Computed values

Within GGA-PBE, PbCd$_2$ZnSe$_4$ (P3m1) (P = 1.5 GPa) is found to have a lattice parameter along the a axis of 4.246 Å, a unit cell dimension c of 15.02 Å, a ρ of 5.759 g/cc, an average nearest-neighbor distance of 2.616 Å, a shortest Zn–X distance (X in the first shell) of 2.498 Å and a largest Zn–ligand distance in the first coordination shell of 2.534 Å. Ta$_3$Mo (P4/mmm) ((001)-plane biaxial strain: -1.5%) was studied in LDA, where its lattice parameter along the a axis equals 4.483 Å, its unit cell dimension c equals 3.272 Å, its ρ equals 16.13 g/cc, its average nearest-neighbor distance equals 2.775 Å, its shortest Mo–X distance (X in the first shell) equals 2.775 Å and its largest Mo–ligand distance in the first coordination shell equals 2.775 Å. Cd$_2$Zn$_6$S$_7$Se (P3m1) ((0001)-plane biaxial strain: -1.6%) was studied in GGA-PBEsol, where its lattice parameter along the a axis equals 3.817 Å, its unit cell dimension c equals 25.91 Å, its ρ equals 4.675 g/cc, its average nearest-neighbor distance equals 2.344 Å, its shortest S–X distance (X in the first shell) equals 2.301 Å and its largest S–ligand distance in the first coordination shell equals 2.483 Å. Within GGA-PBEsol, In4Ga4As7Sb (Amm2) (-0.8% uniaxial strain along [100]) is found to have a lattice parameter along the a axis of 4.163 Å, a b-axis length of 8.381 Å, a unit cell dimension c of 23.87 Å, a ρ of 5.521 g/cc, an average nearest-neighbor distance of 2.525 Å and a shortest Ga–X distance (X in the first shell) of 2.482 Å. DyPt6Ni2As2 (C2/m) was studied in GGA-PBE, where its lattice parameter along the a axis equals 11.90 Å, its b-axis length equals 4.188 Å, its unit cell dimension c equals 8.814 Å and its cell angle beta (conventional cell) equals 125.4 degrees. ZrRuC (P$\bar{6}$2m) was studied in GGA-PBE, where its lattice parameter along the a axis equals 6.329 Å, its unit cell dimension c equals 3.307 Å, its ρ equals 8.873 g/cc, its average nearest-neighbor distance equals 2.384 Å, its shortest C–X distance (X in the first shell) equals 2.240 Å and its largest C–ligand distance in the first coordination shell equals 2.524 Å. Within GGA-PBE, Zn$_5$SSe$_3$Te (Imm2) ((001)-plane biaxial strain: -1.6%) is found to have a lattice parameter along the a axis of 4.019 Å, a b-axis length of 4.020 Å, a unit cell dimension c of 29.24 Å, a ρ of 5.086 g/cc, an average nearest-neighbor distance of 2.465 Å and a shortest Se–X distance (X in the first shell) of 2.474 Å. In2PAs (P3m1) was studied in GGA-PBEsol, where its lattice parameter along the a axis equals 4.221 Å, its unit cell dimension c equals 6.938 Å, its ρ equals 5.204 g/cc and its average nearest-neighbor distance equals 2.572 Å. Within GGA-PBEsol, KAlMo2O8 (P-3m1) (at 3 GPa) is found to have a lattice parameter along the a axis of 5.503 Å, a unit cell dimension c of 6.691 Å, a ρ of 3.652 g/cc, an average nearest-neighbor distance of 1.842 Å, a shortest Mo–X distance (X in the first shell) of 1.730 Å and a largest Mo–ligand distance in the first coordination shell of 1.771 Å. When KAlMo2O8 (P-3m1) at ambient pressure is measured, a = 5.545, c = 7.07 Å and the density is 3.4 g/cm³ (X-ray density). Within LDA, CsKMoF$_6$ (F$\bar{4}$3m) (under uniaxial strain of +2.4% in the [111] direction) is found to have a lattice parameter along the a axis of 8.486 Å, a ρ of 4.154 g/cc, an average nearest-neighbor distance of 2.170 Å, a shortest F–X distance (X in the first shell) of 1.943 Å, a largest F–ligand distance in the first coordination shell of 1.944 Å and an average lateral strain of -0.782 %. Within GGA-PBEsol, Ti$_3$PtSi$_4$ (Pm) ((001)-plane biaxial strain: +1.5%) is found to have a lattice parameter along the a axis of 4.997 Å, a b-axis length of 3.772 Å, a unit cell dimension c of 6.201 Å, a ρ of 6.413 g/cc, an average nearest-neighbor distance of 2.486 Å and a shortest Pt–X distance (X in the first shell) of 2.463 Å. HfPtSi (Pnma) was studied in GGA-PBE, where its lattice parameter along the a axis equals 6.589 Å, its b-axis length equals 3.905 Å, its unit cell dimension c equals 7.569 Å, its ρ equals 13.70 g/cc and its average nearest-neighbor distance equals 2.569 Å. Measurements on it find a = 6.55, b = 3.881, c = 7.505 Å (quoted from experiment, on the paper's own axes). CaAgGaSb2 (P3m1) (+1% biaxial strain in the (0001) plane) was studied in GGA-PBEsol, where its lattice parameter along the a axis equals 4.566 Å, its unit cell dimension c equals 7.294 Å, its ρ equals 5.815 g/cc, its average nearest-neighbor distance equals 2.801 Å, its shortest Ca–X distance (X in the first shell) equals 3.115 Å and its largest Ca–ligand distance in the first coordination shell equals 3.965 Å. Within r²SCAN, Ge$_2$SeTe (Cm) is found to have a lattice parameter along the a axis of 13.68 Å, a b-axis length of 4.060 Å, a unit cell dimension c of 11.95 Å, a ρ of 5.604 g/cc, an average nearest-neighbor distance of 2.661 Å and a cell angle beta (conventional cell) of 109.6 degrees. Na2Mn2AsSb (P4mm) (-1.2% uniaxial strain along [110]) was studied in GGA-PBEsol, where its lattice parameter along the a axis equals 4.140 Å, its unit cell dimension c equals 7.273 Å, its ρ equals 4.695 g/cc, its average nearest-neighbor distance equals 2.722 Å, its shortest Na–X distance (X in the first shell) equals 3.075 Å and its largest Na–ligand distance in the first coordination shell equals 3.635 Å. Na4Au3 (Cmmm) (-0.5% biaxial strain in the (001) plane) was studied in GGA-PBEsol, where its lattice parameter along the a axis equals 4.933 Å, its b-axis length equals 19.91 Å, its unit cell dimension c equals 2.841 Å, its ρ equals 8.127 g/cc, its average nearest-neighbor distance equals 2.841 Å and its shortest Au–X distance (X in the first shell) equals 2.841 Å. SiGe (P3m1) was studied in GGA-PBEsol, where its lattice parameter along the a axis equals 3.914 Å, its unit cell dimension c equals 12.92 Å, its ρ equals 3.903 g/cc, its average nearest-neighbor distance equals 2.392 Å, its shortest Ge–X distance (X in the first shell) equals 2.401 Å and its largest Ge–ligand distance in the first coordination shell equals 2.463 Å. SiGeN2F2 (Cmmm) (at 1.5 GPa) was studied in PBE+D3(BJ), where its lattice parameter along the a axis equals 5.836 Å, its b-axis length equals 7.279 Å, its unit cell dimension c equals 2.836 Å, its ρ equals 4.596 g/cc, its average nearest-neighbor distance equals 1.873 Å and its largest N–ligand distance in the first coordination shell equals 1.812 Å. Within GGA-PBE, FeCoB (Ima2) is found to have a lattice parameter along the a axis of 4.212 Å, a b-axis length of 5.051 Å, a unit cell dimension c of 5.042 Å, a ρ of 7.776 g/cc, an average nearest-neighbor distance of 2.135 Å and a shortest Fe–X distance (X in the first shell) of 2.161 Å. niobium nitride (Fm$\bar{3}$m) (P = 4.5 GPa) was studied in GGA-PBEsol, where its lattice parameter along the a axis equals 4.359 Å, its ρ equals 8.572 g/cc, its average nearest-neighbor distance equals 2.180 Å, its shortest Nb–X distance (X in the first shell) equals 2.180 Å, its largest Nb–ligand distance in the first coordination shell equals 2.180 Å and its dilatation ΔV/V equals -1.300 %. In the lab, NbN (NaCl type, Fm-3m) at ambient pressure shows a density of 8.4 g/cm³. In the lab, NbN (cubic, Fm-3m) at ambient pressure shows a = 4.39 Å (298 K). Within GGA-PBE, Bi3V3N8 (Pm) is found to have a lattice parameter along the a axis of 7.850 Å, a b-axis length of 3.385 Å, a unit cell dimension c of 9.391 Å, a ρ of 6.305 g/cc, an average nearest-neighbor distance of 1.942 Å and a cell angle beta (conventional cell) of 109.7 degrees. Within PBE+U, Sr$_2$TaVO$_7$ (Cmcm) is found to have a lattice parameter along the a axis of 3.959 Å, a b-axis length of 26.22 Å and a unit cell dimension c of 5.673 Å. Within GGA-PBEsol, In4PAs2Sb (Pmm2) (+2.4% biaxial strain in the (001) plane) is found to have a lattice parameter along the a axis of 4.445 Å, a b-axis length of 8.927 Å, a unit cell dimension c of 5.954 Å, a ρ of 5.355 g/cc, an average nearest-neighbor distance of 2.636 Å and a shortest In–X distance (X in the first shell) of 2.563 Å. Mg$_2$Zn$_3$O$_5$ (Immm) (P = 4 GPa) was studied in GGA-PBE, where its lattice parameter along the a axis equals 2.902 Å, its b-axis length equals 4.426 Å, its unit cell dimension c equals 16.77 Å, its ρ equals 5.005 g/cc, its average nearest-neighbor distance equals 1.972 Å and its mean Mg-site bond distance (CN = 8) equals 2.429 Å.